DFT results

Hf$_{2}$TiSe$_{6}$ (P-3m1) | rev-vdW-DF2 | theoretical electronic band gap 0.0 eV
Pt$_{3}$PdGe$_{4}$ (Pm), +2% uniaxial strain parallel to [010] | r2SCAN | theoretical electronic band gap 0.0 eV
wurtzite AlSb | GW (G₀W₀@PBE) | theoretical electronic band gap 1.7 eV; vs lab value: AlSb (sphalerite, F-43m): band gap 1.58 eV (300 K, indirect)
AlInN$_{2}$ (Pmma) | r²SCAN+rVV10 | theoretical electronic band gap 1.0 eV; vs lab value: Al0.5In0.5N (alloy, wurtzite, P63mc): optical gap 2.56 eV (film, sputtered on sapphire, degenerate n-type 10^20-10^21 cm-3, Burstein-Moss shifted)
Sr$_{2}$FeTaO$_{6}$ (P4/mmm), +1.6% uniaxial strain parallel to [100] | LDA | theoretical electronic band gap 0.0 eV; vs lab value: Sr2FeTaO6 (alloy, Pnma): band gap 2.08 eV (nanostructure, diffuse reflectance)
Cd$_{2}$SeTe (R-3m) | BLYP | theoretical electronic band gap 0.0 eV
2H-SiC (P6$_{3}$mc), initial structure: wurtzite | HSEsol | theoretical electronic band gap 3.1 eV; vs lab value: band gap 3.2 eV (2H)
NaMg4Sc (F-43m), +1.2% uniaxial strain along [111] | PBE | theoretical electronic band gap 0.0 eV
Ru$_{2}$PtAg (P3m1), 4 GPa | AM05 | theoretical electronic band gap 0.0 eV
WPbO4 (Pnna) | PBE0@PBE | theoretical electronic band gap 4.1 eV; vs lab value: WPbO4 (scheelite, I41/a): band gap 3.9 eV
GaAl$_{3}$B$_{2}$N$_{6}$ (P3m1) | HSE06@PBE | theoretical electronic band gap 4.9 eV
W$_{2}$Se$_{3}$Te (P3m1), +0.5% (0001) biaxial strain | PBE0@PBE | theoretical electronic band gap 1.9 eV